Calculated properties

Formula & Space group & Case & Method & Remark & Result & experimental value \\
\hline
Ga3Al2As2Sb3 & I-4m2 & Zn substituting for Ga (next to 4 Sb), 1 in 9 & HSE06 & - & computed maximum bandgap in the neighbourhood of the Fermi energy 0.764 eV; computed E_gap (HOMO-LUMO) 0.000 eV & - \\
trigonal RhCoCu2Al6 & P3m1 & Al-site Hg (HgAl) (next to 6 Al, 1 Co, 1 Cu and 3 Rh), 1 out of 18 & HSEsol & - & DOS within ~0.4 eV of EF 0.287 states/eV per atom & - \\
La2Pd2Bi & P4/mbm & neutral Bi-on-Pd antisite, 30-atom cell & HSE06 & - & DOS within ~0.4 eV of EF 0.457 states/eV per atom & - \\
monoclinic InGa3N2As2 & Pm & neutral As vacancy (VAs) (next to 4 Ga), 32-atom supercell, referenced to the pure elements & OFR2 & doubtful: it includes the strain energy of another functional's geometry & defect formation enthalpy ΔHf 1.15 eV & - \\
monoclinic In5P2As3 & C2 & - & PBEsol & - & E_form -0.20 eV per atom & - \\
Zr3S2Se4 & - & neutral S-on-Se antisite (SSe) (site 2 of 2) in a sheet, 27-atom supercell & LDA & - & CBM depth below vacuum 5.41 eV & - \\
tetragonal ScIn & P4/mmm & neutral Sc-on-In antisite (ScIn), 32-atom supercell & r²SCAN & - & mean outward NN displacement Δr around the defect -0.004 angstrom; largest displacement magnitude among host-lattice atoms 0.094 angstrom & - \\
A15 Mo3Ge & - & Mo-site Bi (BiMo), 1 out of 24 & r2SCAN+SOC & - & DOS within ~0.4 eV of EF 0.520 states/eV per atom & - \\
orthorhombic CaZr2TeO8 & Cmmm & O-site S (SO) (next to 1 Ca, 1 Te and 1 Zr), 1 out of 16 & r²SCAN & - & cell length a 6.812 angstrom; lattice parameter b 6.921 angstrom; c 6.710 angstrom; ⟨dNN⟩ (dopant site, 3-fold coordination) 2.525 angstrom; change in average atomic volume 2.648 % & - \\
rhombohedral SrHfO3 & R-3 & neutral Li in an interstitial position (Li_i), 30-atom supercell & DD-RSH-CAM & doubtful: the moment doesn't fit the electron count, so bands are partly filled on this k-mesh & computed maximum bandgap in the neighbourhood of the Fermi energy 5.361 eV; computed E_gap (HOMO-LUMO) 0.000 eV; cell spin magnetic moment 0.778 μB; max. atomic spin moment ms 0.029 μB & undoped SrHfO3 (cubic perovskite, Pm-3m): band gap = 6.1 eV \\
tetragonal Cd4SSe2Te & I-42m & (100) slab, d_slab = 15.3 Å & r²SCAN & doubtful: the cell's symmetry or starting geometry may have kept it from a lower structure & ionization potential 4.89 eV & - \\
tetragonal SrIr2In2 & I4/mmm & - & HSE06 & - & DOS within ~0.4 eV of EF 0.398 states/eV per atom & - \\
triclinic Mo3VS3Te5 & P1 & Mo-site Bi (Bi_Mo) (site 1 of 3), 1 out of 6 & r2SCAN+rVV10 & - & cell length a 3.470 angstrom; lattice parameter b 6.072 angstrom; c 13.81 angstrom; ⟨dNN⟩ (dopant site, 6-fold coordination) 2.904 angstrom; change in average atomic volume 4.479 % & - \\
Cu3InO6 & Cmmm & Cd substituting for Cu (4-fold site), 1 in 9 & HSE06 & - & DOS within ~0.4 eV of EF 0.010 states/eV per atom; cell spin magnetic moment 11 μB; max. atomic spin moment ms 1.075 μB & - \\
monoclinic Ta2RuSi2 & C2/m & - & PBEsol & - & computed E_gap (HOMO-LUMO) 0.000 eV & - \\
SrScP & - & (100) thin film, approximately 10 Å thick, indexed in the unit cell of the ordered structure & vdW-DF3-opt1 & - & electron work function 3.32 eV & - \\
Ta4NbW & P4/mmm & - & PBEsol+DMFT & - & maximum long-time d-shell magnetic moment in the paramagnetic phase 0.108 μB; largest unscreened (instantaneous) d-shell local moment 1.728 μB; quasiparticle mass renormalization 1.020 & - \\
Ca2Pd9Sb4 & P-3m1 & - & HSE06 & - & DOS within ~0.4 eV of EF 0.371 states/eV per atom & - \\
tetragonal antiperovskite Cr3NAs & - & - & r²SCAN & - & cell length a 5.309 angstrom; c 8.107 angstrom; ρ_calc 7.119 g/cm³; mean nearest-neighbor separation 2.062 angstrom; closest atom–atom distance 1.949 angstrom & a = 5.36, c = 8.066 Å (diffraction) \\
monoclinic MgHg5SeTe5 & Cm & - & HSE06 & - & computed maximum bandgap in the neighbourhood of the Fermi energy 0.257 eV; computed E_gap (HOMO-LUMO) 0.257 eV & - \\
trigonal Ti3Pd4In2 & P-3m1 & (0001) slab, d_slab = 8.5 Å & LDA & doubtful & max. atomic spin moment ms 0.000 μB & - \\
rhombohedral Mo3Se4 & R-3 & Mo-site W (WMo), 1 out of 12 & vdW-DF-C09 & doubtful: it includes the strain energy of another functional's geometry & ΔE_sub 0.51 eV & - \\
tetragonal SrPdZnGe2 & I-4m2 & (100) slab, d_slab = 4.3 Å & r2SCAN+SOC & - & surface formation energy 0.95 J/m^2 & - \\
BaInBi4 & F-43m & - & SCAN+rVV10 & - & DOS within ~0.4 eV of EF 0.441 states/eV per atom & - \\
HfZrBiSb & P-3m1 & (11-20) surface, 8.2 Å film & LDA & doubtful: it includes the strain energy of another functional's geometry & surface formation energy 1.33 J/m^2 & - \\
rhombohedral Mn2Fe2Co & R-3m & - & PBEsol & - & volume 10.1 Å3/atom & - \\
hexagonal SnMoTe4 & P-6m2 & neutral Sn self-interstitial (Sn_i), 24-atom supercell & r2SCAN+rVV10 & - & largest displacement magnitude among host-lattice atoms 0.679 angstrom & - \\
Rb2ReBr6 & Fm-3m & (110) surface, 11.1 Å film & HISS & not the ground state & CBM depth below vacuum 3.91 eV & - \\
orthorhombic SrSnO3 & Imma & - & MS1 & - & computed maximum bandgap in the neighbourhood of the Fermi energy 2.382 eV; computed E_gap (HOMO-LUMO) 2.382 eV & SrSnO3 (Pnma): optical gap = 4.1 eV (roughly, an indirect gap, at an unstated temperature) \\
Sb4Se5S & - & two-dimensional crystal & PBEsol & - & me* 0.14 mₑ & - \\
tetragonal LaCuNiGe2 & P4/nmm & - & HSE06 & - & DOS within ~0.2 eV of EF 0.316 states/eV per atom & - \\
tetragonal FePt4Pd4 & I4/mmm & - & EAM (force field) & - & elastic stiffness coefficient c44 93.65 GPa; Hill-averaged Poisson ratio 0.381; longitudinal wave velocity of the polycrystalline aggregate 4.689 km/s; S-wave velocity of the polycrystalline material 2.059 km/s; Debye temperature from elastic constants 285.3 K & - \\